Task: estimate the r²SCAN result for Al2MgGeO6 (space group R3).
Answer: magnetic moment per atom 0.00 Bohr magnetons per atom

Task: estimate the GGA-PBE result for SnPt2La5 (space group I4/mcm) (nonmagnetic calculation).
Answer: atomic volume 29.9 A^3/atom

Task: estimate the r2SCAN+D3 result for Ti2HfN3Br3 (space group Pmmn) (gap: HSE06, wavelength: 589, thickness: 500).
Answer: calculated EP at the smallest direct gap 0.00 eV

Task: estimate the r²SCAN result for Ni12BaB6 (space group R-3m).
Answer: calculated density 7.62 g/cm³, energy relative to competing phases -30 meV/atom, cohesion energy 5.32 eV per atom and N(EF) 0.47 per eV per atom

Q: What does r2SCAN+U give for Cr3K4Br7F6 (space group P-6)?
A: The magnetic moment per atom is 0.00 Bohr magnetons per atom.

Q: What does HSE06 give for PbSO4 (space group Ama2)?
A: The calculated VBM–CBM gap is 5.52 eV.

Task: estimate the r2SCAN+rVV10 result for N2H8RuCl6 (space group I4/mmm).
Answer: E_f -0.76 eV per atom

Task: estimate the r²SCAN result for NaTcF6 (space group R-3).
Answer: max. atomic moment 1.10 μ_B, saturation magnetisation μ_0M_s 0.20 T and E(lowest non-FM order) − E(FM) 1 meV per magnetic atom

Q: What does GW (G0W0 from r2SCAN) give for Mg(ClO4)2·6H2O (space group Pmn21) (start: r²SCAN)?
A: The calculated VBM–CBM gap is 9.65 eV.

Task: estimate the r²SCAN result for LiClO3 (space group P1).
Answer: atomic volume 13.3 A^3/atom

Q: What does r²SCAN give for Mo3Li2Se4 (space group R-3)?
A: The magnetic moment per atom is 0.00 Bohr magnetons per atom.

Task: estimate the HSE06 result for VTiF6 (space group Fm-3m).
Answer: E_f -3.50 eV per atom

Task: estimate the r²SCAN result for Ti7C2O3N2 (space group R-3m).
Answer: calculated VBM–CBM gap 0.00 eV

Q: What does HSE06 give for Cs2TlF5 (space group P4/mmm)?
A: The calculated smallest direct gap is 5.04 eV.

Q: What does r2SCAN+rVV10 give for Sb2C6PF9 (space group Pm)?
A: The magnetic moment per atom is 0.00 Bohr magnetons per atom.

Task: estimate the r2SCAN+rVV10 result for MoCl3 (space group Pm-3m).
Answer: atomic volume 28.5 A^3/atom
Experimentally, MoCl3 (C2/c) has a volume of 22.32 Å³/atom (diffraction).

Task: estimate the r2SCAN+U result for Hg3FeF6 (space group R-3).
Answer: calculated density 6.91 g/cm³ and energy relative to competing phases 97 meV/atom

Task: estimate the r²SCAN result for Hf5CuAl2 (space group I4/mcm).
Answer: calculated VBM–CBM gap 0.00 eV

Task: estimate the r²SCAN result for RuTcZr2 (space group Fm-3m).
Answer: magnetic moment per atom 0.00 Bohr magnetons per atom

Task: estimate the GGA-PBE result for CrFeO3F3 (space group C2/m).
Answer: magnetic moment per atom 0.00 Bohr magnetons per atom

Q: What does GGA-PBE give for TaNi2Te2 (space group Pnma)?
A: The atomic volume is 20.7 A^3/atom.
Experiment gives it a volume of 19.68 Å³/atom (diffraction).

Q: What does r²SCAN give for CsCl-type CuZr (nonmagnetic calculation)?
A: The shear modulus is 28 GPa and the Young's modulus (Y) is 78 GPa.
Measurements on CuZr (amorphous) find a shear modulus of 31.25 GPa (metallic glass) and a Young's modulus of 85 GPa.

Q: What does r2SCAN+U give for K2Mn2Se3O9 (space group R3m)?
A: The magnetic moment per atom is 0.00 Bohr magnetons per atom.

Task: estimate the r2SCAN+U result for CoPO4 (space group P3121).
Answer: atomic volume 13.5 A^3/atom